First-principles data

Within r2SCAN, Pu<sub>3</sub>Cu<sub>2</sub>Si<sub>3</sub> in Cmcm is found to have a K<sub>0</sub> of 87 GPa.

zinc-blende aluminum antimonide was studied in r2SCAN, where its K<sub>0</sub> equals 56 GPa. Experimentally, it has a bulk modulus of 59.3 GPa (single crystal, 300 K).

TiAu<sub>4</sub> in I4/m was studied in r2SCAN, where its K<sub>0</sub> equals 158 GPa.

FeCo<sub>4</sub>Ga in C2/m was studied in r2SCAN, where its K<sub>0</sub> equals 181 GPa.

Ag<sub>2</sub>MgGeS<sub>4</sub> in P-42m was studied in r2SCAN, where its K<sub>0</sub> equals 61 GPa.

Within r2SCAN, Mg<sub>3</sub>Pd in P6<sub>3</sub>/mmc is found to have a K<sub>0</sub> of 64 GPa.

Within r2SCAN, Li3SrCuN2 in I41md is found to have a K<sub>0</sub> of 72 GPa.

Zn3Ga2Te6 in C2 was studied in r2SCAN, where its K<sub>0</sub> equals 38 GPa.

Within r2SCAN, TiMn3 in Cm is found to have a K<sub>0</sub> of 73 GPa.

Within r2SCAN, fluorite-type uranium dinitride is found to have a K<sub>0</sub> of 270 GPa.

Mg<sub>2</sub>Ge<sub>2</sub>SbP<sub>3</sub> in C2 was studied in r2SCAN, where its K<sub>0</sub> equals 62 GPa.

NiRh6Ga5 in Immm was studied in r2SCAN, where its K<sub>0</sub> equals 214 GPa.

SrCoGe<sub>3</sub> in I4mm was studied in r2SCAN, where its K<sub>0</sub> equals 87 GPa.

Within r2SCAN+rVV10, vacancy-ordered double perovskite rubidium hexachlorotellurate is found to have a K<sub>0</sub> of 18 GPa.

Within r2SCAN, PtIn6Ga2O8 in Fm-3m is found to have a K<sub>0</sub> of 144 GPa.

Zr<sub>5</sub>AgSn<sub>3</sub> in P6<sub>3</sub>/mcm was studied in r2SCAN, where its K<sub>0</sub> equals 115 GPa.

Ag<sub>2</sub>CdGeTe<sub>4</sub> in I-4 was studied in r2SCAN, where its K<sub>0</sub> equals 43 GPa.

Within PBEsol, CaMn4Al8 in I4/mmm is found to have a K<sub>0</sub> of 100 GPa.

Within r2SCAN+U+rVV10, Cu4O3 in I41/amd is found to have a K<sub>0</sub> of 142 GPa.

Within r2SCAN, Cs<sub>2</sub>PtH<sub>6</sub> in Fm-3m is found to have a K<sub>0</sub> of 14 GPa.

Within r2SCAN, reidite (zirconium silicate) is found to have a K<sub>0</sub> of 246 GPa. As measured, ZrSiO4 (zircon, I41/amd) has a bulk modulus of 227.9 GPa (single crystal, 298 K, adiabatic, nonmetamict).

Within r2SCAN+rVV10, NaCdAs in P4/nmm is found to have a K<sub>0</sub> of 39 GPa.

Within r2SCAN, Zr3Si2 in P4/mbm is found to have a K<sub>0</sub> of 137 GPa.

Within r2SCAN, Ca<sub>8</sub>As<sub>5</sub>Br in I-4 is found to have a K<sub>0</sub> of 44 GPa.

γ-indium(III) selenide was studied in r2SCAN+rVV10, where its K<sub>0</sub> equals 28 GPa. Experiment gives it a bulk modulus of 28.2 GPa (powder, synchrotron X-ray diffraction to 3 GPa).

Within r2SCAN+rVV10, Mg<sub>3</sub>(BO<sub>3</sub>)(OH)<sub>2</sub>F in P2<sub>1</sub>/m is found to have a K<sub>0</sub> of 119 GPa.

Within r2SCAN, YFe8Ga4 in I4/mmm is found to have a K<sub>0</sub> of 119 GPa.

LaTi<sub>6</sub>O<sub>12</sub> in C2/m was studied in r2SCAN, where its K<sub>0</sub> equals 134 GPa.

B<sub>18</sub>H<sub>16</sub>S<sub>2</sub> in P2<sub>1</sub>/c was studied in r2SCAN, where its K<sub>0</sub> equals 4 GPa.

Within r2SCAN+U, NaCaMnO4 in Cmcm is found to have a K<sub>0</sub> of 80 GPa.

Within r2SCAN, Ti<sub>4</sub>H<sub>5</sub> in P-42m is found to have a K<sub>0</sub> of 139 GPa.

Ta2Cr3B4 in P21/c was studied in r2SCAN, where its K<sub>0</sub> equals 308 GPa.